Simulation summary

Task: estimate the HSE06 result for monoclinic NiAuTe$_{4}$ [P2/m].
Answer: density of states within about 0.4 eV of the Fermi level 0.422 states/eV per atom

Q: What does PBEsol give for tetragonal AgCuIn$_{2}$Se$_{4}$ [I-42m]?
A: The lowest optical phonon at the zone centre (negative if imaginary) is 38.87 cm⁻¹.

Task: estimate the HSE06 result for rhombohedral lead metastannate (11-20) [R-3c] (film 8.7 angstroms in thickness).
Answer: calculated band gap 2.63 eV
Experiment gives bulk PbSnO3 (Fd-3m) a band gap of 2.8 eV (powder, UV-vis diffuse reflectance).

Task: estimate the PBEsol+DMFT result for rhombohedral PtNi$_{2}$Cu$_{4}$ [R3m].
Answer: largest lasting moment of a d shell in the paramagnet 0.315 μB and largest instantaneous moment of a d shell 1.030 μB

Q: What does PBEsol give for tetragonal Cs$_{2}$GeCl$_{5}$Br (100) [I4mm] (film 3.7 angstroms in thickness)?
A: The electron affinity is 4.23 eV.

Task: estimate the HSE06 result for tetragonal NbRh$_{5}$In$_{4}$ (101) [P4/mmm] (film 11.9 angstroms in thickness).
Answer: work function 3.82 eV

Task: estimate the r2SCAN+rVV10 result for monoclinic Nb$_{2}$WMo$_{8}$ (001) [C2/m] (film 6.8 angstroms in thickness).
Answer: surface energy 3.66 J/m²

Task: estimate the LDA result for a (010) film of Pd6Cu5Ge (about 13 Å thick (on the ordered crystal's own axes)).
Answer: calculated band gap 0.00 eV